First-principles data

DFT (PBEsol) predicts that CsRbMg2Sb2 in P4mm has a heat of formation of -0.60 eV atom⁻¹. DFT (r2SCAN) gives rhombohedral Ag2SnTeO6 in R3 (remark: without LO-TO splitting) a top zone-centre optical mode of 646 cm⁻¹. DFT (r2SCAN) gives tetragonal ordered MgSe0.5Te0.5 in I-42d (biaxial ε_∥ = +1.5%, (100) plane) a theoretical lowest direct band-gap energy E_dir of 2.983 eV. hybrid DFT (HSE06) gives wurtzite ZnTe in P63mc a theoretical lowest direct band-gap energy E_dir of 2.277 eV. Experimentally, ZnTe (P63mc) has a band gap of 2.3 eV (nanostructure, micro-photoluminescence of single nanowires at room temperature).